PBEsol predicts that AlB2-type TiB2 has an electronic DOS in a window of about ±0.4 eV centered on the Fermi energy of 0.130 states/eV per atom, a Hill-averaged shear modulus GH of 269.6 GPa, a Young's modulus (Voigt–Reuss–Hill average) of 604.3 GPa, a C11 of 676.0 GPa, a C12 of 71.68 GPa and a C13 of 110.5 GPa. As measured, TiB2 (P6/mmm) has a shear modulus of 230 GPa (300 K), a Young's modulus of 560 GPa (298 K), a C11 of 690 GPa (single crystal), a C12 of 56.5 GPa (single crystal, 300 K, rectangular parallelepiped resonance) and a C13 of 95.25 GPa (single crystal, 300 K).
PET-OMAD-S (machine-learned potential) gives α-MoB2 (P6/mmm, #191) (remark: without LO-TO splitting) a highest Γ-point phonon frequency of 849 1/cm.